Compound & Space group & Case & Method & Remark & Result & experiment \\
\hline
YAu2Ga2 & Cmme & Cd substituting for Ga (4-fold site), 1 in 12 & BEEF-vdW & - & average DOS within approximately ±0.4 eV of the Fermi level 0.466 states/eV per atom & - \\
AlB2-type CrB2 & P6/mmm & - & optB88-vdW & - & average DOS within approximately ±0.4 eV of the Fermi level 0.668 states/eV per atom; spin polarization near E$_{F}$ 43.74 %; highest spin magnetic moment among all atomic sites 1.402 Bohr magnetons & ordered moment 0.5 μB (for Cr, in a cycloidal order, by neutron scattering, on a very thin sample) \\
Hf$_{3}$NbCo$_{8}$ & R3m, #160 & - & r²SCAN+rVV10 & - & average DOS within approximately ±0.4 eV of the Fermi level 0.896 states/eV per atom; spin polarization near E$_{F}$ -6.47 %; highest spin magnetic moment among all atomic sites 1.442 Bohr magnetons & - \\
Rb$_{2}$KVOF$_{5}$ & I4mm, #107 & Na replacing Rb (Na$_{Rb}$), on 1 of 6 sublattice sites & DD-RSH-CAM & - & theoretical occupied-unoccupied gap 9.026 eV; total spin moment m$_{s}$ of the cell 3 Bohr magnetons; highest spin magnetic moment among all atomic sites 1.121 Bohr magnetons & - \\
Sc2PAs & R-3m & (11-20) surface, 3.8 Å film & HSE06 & - & electron affinity χ 3.63 eV & - \\
NbRuCoNi & Pmmm, #47 & neutral Nb-site vacancy (V$_{Nb}$), supercell size: 32 atoms, reference: pure elements & r2SCAN & doubtful: it includes the strain energy of another functional's geometry & ΔE$_{f}$ 3.48 eV & - \\
La2GeI2 & R-3m & sheet, 1 layer & r²SCAN+D3(BJ) & - & electron affinity χ 4.41 eV & - \\
In$_{2}$Ga$_{2}$PAs$_{3}$ & C2, #5 & Ge replacing As (Ge$_{As}$) (site 1 of 2), on 1 of 12 sublattice sites & r2SCAN & - & unit cell dimension a 13.01 Å; length of lattice vector b 5.833 Å; unit-cell edge length c 5.833 Å; average bond length at the dopant site (4 nearest neighbors) 2.525 Å; relative change in volume per atom 0.114 % & - \\
LiLaC$_{2}$O$_{6}$ & C2/c, #15 & - & HSE06 & - & theoretical largest gap near E$_{F}$ 6.891 eV; theoretical occupied-unoccupied gap 6.891 eV & - \\
CuF$_{3}$ & C2/m, #12 & sheet, 1L nanosheet & r²SCAN+D4 & - & highest spin magnetic moment among all atomic sites 1.205 Bohr magnetons & - \\
ScRh2NiB & P4/mmm & Co substituting for Rh, 1 in 12 & HSE06 & - & average DOS within approximately ±0.4 eV of the Fermi level 0.063 states/eV per atom & - \\
In$_{3}$GaP$_{2}$As$_{2}$ & P-4m2, #115 & Cd replacing In (Cd$_{In}$) (site 3 of 3), on 1 of 12 sublattice sites & r2SCAN & - & theoretical largest gap near E$_{F}$ 0.519 eV; theoretical occupied-unoccupied gap 0.000 eV & - \\
BaCd$_{2}$(110) surface & Imma, #74 & d$_{slab}$ = 11.0 Å & r2SCAN & - & average DOS within approximately ±0.2 eV of the Fermi level 0.778 states/eV per atom & - \\
beta-Li$_{3}$TaO$_{4}$ & - & P replacing O (P$_{O}$) (site 4 of 4), on 1 of 16 sublattice sites & MN15-L & - & total spin moment m$_{s}$ of the cell 1 Bohr magnetons; highest spin magnetic moment among all atomic sites 0.362 Bohr magnetons & - \\
HfTa$_{3}$Sb$_{4}$ & R3, #146 & - & r2SCAN & - & average DOS within approximately ±0.4 eV of the Fermi level 0.577 states/eV per atom; G$_{H}$ 65.91 GPa; VRH Young's modulus 171.7 GPa; mixing energy relative to HfSb and TaSb in the P213 structure 2.908 meV per atom; Poisson's ratio (Voigt–Reuss–Hill average) 0.302; longitudinal wave velocity of the polycrystalline aggregate 4.345 km/s & - \\
cubic TiS$_{2}$ & - & Si replacing Ti (Si$_{Ti}$), on 1 of 16 sublattice sites & r2SCAN & - & unit cell dimension a 9.796 Å; average bond length at the dopant site (6 nearest neighbors) 2.314 Å; relative change in volume per atom -0.431 % & - \\